Computed values

* CaS (space group #216), temperature: 300: Boltzmann equation in PET-MAD, on a structure that the potential relaxed and DFT didn't ratio of coherences' conductivity κC to total lattice thermal conductivity at 300 K (Boltzmann equation, machine-learned force field) 0.65 %, MLIP-BTE ratio of four-phonon to total scattering for heat-conducting modes at T = 300 K 9.7 %, MFP below which phonons contribute 50% of κ_lat at 300 K (ML potential, BTE) 41.4 nm, BTE-calculated a-axis lattice thermal conductivity κL at T = 300 K using a machine learning potential (MLP) 22.18 W m-1 K-1, BTE-calculated LTC along the b axis at 300 K using a machine-learning force field (MLFF) 22.18 W m-1 K-1, MLIP-based BTE lattice thermal conductivity along c at 300 K 22.18 W m-1 K-1
* zircon-type LuVO4 (space group I41/amd), temperature: 300: Boltzmann equation in PET-MAD, on a structure that the potential relaxed and DFT didn't ratio of coherences' conductivity κC to total lattice thermal conductivity at 300 K (Boltzmann equation, machine-learned force field) 6.00 %, MLIP-BTE ratio of four-phonon to total scattering for heat-conducting modes at T = 300 K 8.0 %, MFP below which phonons contribute 50% of κ_lat at 300 K (ML potential, BTE) 25.0 nm, BTE-calculated a-axis lattice thermal conductivity κL at T = 300 K using a machine learning potential (MLP) 5.62 W m-1 K-1, BTE-calculated LTC along the b axis at 300 K using a machine-learning force field (MLFF) 5.62 W m-1 K-1, MLIP-based BTE lattice thermal conductivity along c at 300 K 8.50 W m-1 K-1; vs measured: thermal conductivity = 7.5 W/(m K) (single crystal, along a, undoped, approximate literature average), thermal conductivity = 8 W/(m K) (single crystal, along c, undoped, approximate literature average)
* O3SrZn2 (space group #71), temperature: 300: Boltzmann equation in PET-MAD, on a structure that the potential relaxed and DFT didn't ratio of coherences' conductivity κC to total lattice thermal conductivity at 300 K (Boltzmann equation, machine-learned force field) 9.45 %, MLIP-BTE ratio of four-phonon to total scattering for heat-conducting modes at T = 300 K 11.4 %, MFP below which phonons contribute 50% of κ_lat at 300 K (ML potential, BTE) 12.5 nm, BTE-calculated a-axis lattice thermal conductivity κL at T = 300 K using a machine learning potential (MLP) 3.94 W m-1 K-1, BTE-calculated LTC along the b axis at 300 K using a machine-learning force field (MLFF) 4.96 W m-1 K-1, MLIP-based BTE lattice thermal conductivity along c at 300 K 4.69 W m-1 K-1
* AlBa3P3 (space group #64), temperature: 300: Boltzmann equation in PET-MAD, on a structure that the potential relaxed and DFT didn't ratio of coherences' conductivity κC to total lattice thermal conductivity at 300 K (Boltzmann equation, machine-learned force field) 9.94 %, MLIP-BTE ratio of four-phonon to total scattering for heat-conducting modes at T = 300 K 7.1 %, MFP below which phonons contribute 50% of κ_lat at 300 K (ML potential, BTE) 42.2 nm, BTE-calculated a-axis lattice thermal conductivity κL at T = 300 K using a machine learning potential (MLP) 1.52 W m-1 K-1, BTE-calculated LTC along the b axis at 300 K using a machine-learning force field (MLFF) 1.60 W m-1 K-1, MLIP-based BTE lattice thermal conductivity along c at 300 K 1.67 W m-1 K-1
* CdTe (space group #216), temperature: 300, grain: 20: Boltzmann equation in PET-MAD, on a structure that the potential relaxed and DFT didn't ratio of coherences' conductivity κC to total lattice thermal conductivity at 300 K (Boltzmann equation, machine-learned force field) 2.13 %, MLIP-BTE ratio of four-phonon to total scattering for heat-conducting modes at T = 300 K 37.3 %, MFP below which phonons contribute 50% of κ_lat at 300 K (ML potential, BTE) 179.8 nm, BTE-calculated a-axis lattice thermal conductivity κL at T = 300 K using a machine learning potential (MLP) 5.56 W m-1 K-1, BTE-calculated LTC along the b axis at 300 K using a machine-learning force field (MLFF) 5.56 W m-1 K-1, MLIP-based BTE lattice thermal conductivity along c at 300 K 5.56 W m-1 K-1; vs measured: thermal conductivity = 5.9 W/(m K) (300 K), thermal conductivity = 7.5 W/(m K) (300 K)
* InSb (space group F-43m), temperature: 300, grain: 20: Boltzmann equation in PET-MAD, on a structure that the potential relaxed and DFT didn't ratio of coherences' conductivity κC to total lattice thermal conductivity at 300 K (Boltzmann equation, machine-learned force field) 1.16 %, MLIP-BTE ratio of four-phonon to total scattering for heat-conducting modes at T = 300 K 20.1 %, MFP below which phonons contribute 50% of κ_lat at 300 K (ML potential, BTE) 295.0 nm, BTE-calculated a-axis lattice thermal conductivity κL at T = 300 K using a machine learning potential (MLP) 16.45 W m-1 K-1, BTE-calculated LTC along the b axis at 300 K using a machine-learning force field (MLFF) 16.45 W m-1 K-1, MLIP-based BTE lattice thermal conductivity along c at 300 K 16.45 W m-1 K-1; vs measured: thermal conductivity = 16.5 W/(m K) (300 K), thermal conductivity = 18 W/(m K) (zincblende, 298 K)
* CaTe (space group #216), temperature: 300: Boltzmann equation in PET-MAD, on a structure that the potential relaxed and DFT didn't ratio of coherences' conductivity κC to total lattice thermal conductivity at 300 K (Boltzmann equation, machine-learned force field) 1.14 %, MLIP-BTE ratio of four-phonon to total scattering for heat-conducting modes at T = 300 K 19.7 %, MFP below which phonons contribute 50% of κ_lat at 300 K (ML potential, BTE) 33.2 nm, BTE-calculated a-axis lattice thermal conductivity κL at T = 300 K using a machine learning potential (MLP) 4.42 W m-1 K-1, BTE-calculated LTC along the b axis at 300 K using a machine-learning force field (MLFF) 4.42 W m-1 K-1, MLIP-based BTE lattice thermal conductivity along c at 300 K 4.42 W m-1 K-1
* ordered Mg0.8Cd0.2Se (space group #160), temperature: 300: Boltzmann equation in PET-MAD, on a structure that the potential relaxed and DFT didn't ratio of coherences' conductivity κC to total lattice thermal conductivity at 300 K (Boltzmann equation, machine-learned force field) 1.15 %, MLIP-BTE ratio of four-phonon to total scattering for heat-conducting modes at T = 300 K 14.4 %, MFP below which phonons contribute 50% of κ_lat at 300 K (ML potential, BTE) 56.9 nm, BTE-calculated a-axis lattice thermal conductivity κL at T = 300 K using a machine learning potential (MLP) 11.32 W m-1 K-1, BTE-calculated LTC along the b axis at 300 K using a machine-learning force field (MLFF) 11.32 W m-1 K-1, MLIP-based BTE lattice thermal conductivity along c at 300 K 5.31 W m-1 K-1
* BaCu2Te2 (space group #62), temperature: 300: Boltzmann equation in PET-MAD, on a structure that the potential relaxed and DFT didn't ratio of coherences' conductivity κC to total lattice thermal conductivity at 300 K (Boltzmann equation, machine-learned force field) 26.69 %, MLIP-BTE ratio of four-phonon to total scattering for heat-conducting modes at T = 300 K 15.6 %, MFP below which phonons contribute 50% of κ_lat at 300 K (ML potential, BTE) 9.2 nm, BTE-calculated a-axis lattice thermal conductivity κL at T = 300 K using a machine learning potential (MLP) 0.63 W m-1 K-1, BTE-calculated LTC along the b axis at 300 K using a machine-learning force field (MLFF) 0.82 W m-1 K-1, MLIP-based BTE lattice thermal conductivity along c at 300 K 0.53 W m-1 K-1; vs measured: thermal conductivity = 0.61 W/(m K) (polycrystal, 324 K, less the electrons' part), thermal conductivity = 0.9 W/(m K) (298 K)
* kesterite Ag2SnTe4Zn, temperature: 300: Boltzmann equation in PET-MAD, on a structure that the potential relaxed and DFT didn't ratio of coherences' conductivity κC to total lattice thermal conductivity at 300 K (Boltzmann equation, machine-learned force field) 4.15 %, MLIP-BTE ratio of four-phonon to total scattering for heat-conducting modes at T = 300 K 23.1 %, MFP below which phonons contribute 50% of κ_lat at 300 K (ML potential, BTE) 89.8 nm, BTE-calculated a-axis lattice thermal conductivity κL at T = 300 K using a machine learning potential (MLP) 1.84 W m-1 K-1, BTE-calculated LTC along the b axis at 300 K using a machine-learning force field (MLFF) 1.84 W m-1 K-1, MLIP-based BTE lattice thermal conductivity along c at 300 K 1.87 W m-1 K-1
* YScO3 (space group Pnma), temperature: 300: Boltzmann equation in PET-MAD, on a structure that the potential relaxed and DFT didn't ratio of coherences' conductivity κC to total lattice thermal conductivity at 300 K (Boltzmann equation, machine-learned force field) 12.24 %, MLIP-BTE ratio of four-phonon to total scattering for heat-conducting modes at T = 300 K 6.4 %, MFP below which phonons contribute 50% of κ_lat at 300 K (ML potential, BTE) 23.5 nm, BTE-calculated a-axis lattice thermal conductivity κL at T = 300 K using a machine learning potential (MLP) 3.76 W m-1 K-1, BTE-calculated LTC along the b axis at 300 K using a machine-learning force field (MLFF) 4.73 W m-1 K-1, MLIP-based BTE lattice thermal conductivity along c at 300 K 5.18 W m-1 K-1; vs measured: YScO3 (cubic sesquioxide, Ia-3): thermal conductivity = 4.1 W/(m K) (single crystal, undoped)
* Cu2S4SiZn (space group #121), temperature: 300: Boltzmann equation in PET-MAD, on a structure that the potential relaxed and DFT didn't ratio of coherences' conductivity κC to total lattice thermal conductivity at 300 K (Boltzmann equation, machine-learned force field) 2.82 %, MLIP-BTE ratio of four-phonon to total scattering for heat-conducting modes at T = 300 K 16.4 %, MFP below which phonons contribute 50% of κ_lat at 300 K (ML potential, BTE) 118.4 nm, BTE-calculated a-axis lattice thermal conductivity κL at T = 300 K using a machine learning potential (MLP) 5.26 W m-1 K-1, BTE-calculated LTC along the b axis at 300 K using a machine-learning force field (MLFF) 5.26 W m-1 K-1, MLIP-based BTE lattice thermal conductivity along c at 300 K 4.66 W m-1 K-1
* AlCa3N3 (space group #14), temperature: 300, grain: 20: Boltzmann equation in PET-MAD, on a structure that the potential relaxed and DFT didn't ratio of coherences' conductivity κC to total lattice thermal conductivity at 300 K (Boltzmann equation, machine-learned force field) 22.31 %, MLIP-BTE ratio of four-phonon to total scattering for heat-conducting modes at T = 300 K 5.7 %, MFP below which phonons contribute 50% of κ_lat at 300 K (ML potential, BTE) 18.6 nm, BTE-calculated a-axis lattice thermal conductivity κL at T = 300 K using a machine learning potential (MLP) 3.23 W m-1 K-1, BTE-calculated LTC along the b axis at 300 K using a machine-learning force field (MLFF) 3.22 W m-1 K-1, MLIP-based BTE lattice thermal conductivity along c at 300 K 3.15 W m-1 K-1
* GeO8W2 (space group #13), temperature: 300: Boltzmann equation in PET-MAD, on a structure that the potential relaxed and DFT didn't ratio of coherences' conductivity κC to total lattice thermal conductivity at 300 K (Boltzmann equation, machine-learned force field) 4.01 %, MLIP-BTE ratio of four-phonon to total scattering for heat-conducting modes at T = 300 K 2.5 %, MFP below which phonons contribute 50% of κ_lat at 300 K (ML potential, BTE) 59.6 nm, BTE-calculated a-axis lattice thermal conductivity κL at T = 300 K using a machine learning potential (MLP) 9.47 W m-1 K-1, BTE-calculated LTC along the b axis at 300 K using a machine-learning force field (MLFF) 8.62 W m-1 K-1, MLIP-based BTE lattice thermal conductivity along c at 300 K 9.20 W m-1 K-1
* AgInTe3Zn (space group #8), temperature: 300, grain: 20: Boltzmann equation in PET-MAD, on a structure that the potential relaxed and DFT didn't ratio of coherences' conductivity κC to total lattice thermal conductivity at 300 K (Boltzmann equation, machine-learned force field) 2.24 %, MLIP-BTE ratio of four-phonon to total scattering for heat-conducting modes at T = 300 K 22.9 %, MFP below which phonons contribute 50% of κ_lat at 300 K (ML potential, BTE) 96.9 nm, BTE-calculated a-axis lattice thermal conductivity κL at T = 300 K using a machine learning potential (MLP) 2.90 W m-1 K-1, BTE-calculated LTC along the b axis at 300 K using a machine-learning force field (MLFF) 2.91 W m-1 K-1, MLIP-based BTE lattice thermal conductivity along c at 300 K 2.75 W m-1 K-1
* Ga2O4Zn (space group #227), temperature: 300, grain: 20: Boltzmann equation in PET-MAD, on a structure that the potential relaxed and DFT didn't ratio of coherences' conductivity κC to total lattice thermal conductivity at 300 K (Boltzmann equation, machine-learned force field) 3.67 %, MLIP-BTE ratio of four-phonon to total scattering for heat-conducting modes at T = 300 K 3.4 %, MFP below which phonons contribute 50% of κ_lat at 300 K (ML potential, BTE) 115.4 nm, BTE-calculated a-axis lattice thermal conductivity κL at T = 300 K using a machine learning potential (MLP) 21.23 W m-1 K-1, BTE-calculated LTC along the b axis at 300 K using a machine-learning force field (MLFF) 21.23 W m-1 K-1, MLIP-based BTE lattice thermal conductivity along c at 300 K 21.23 W m-1 K-1; vs measured: thermal conductivity = 19.46 W/(m K) (polycrystal, 295 K), thermal conductivity = 22.1 W/(m K) (spinel, single crystal, 298 K)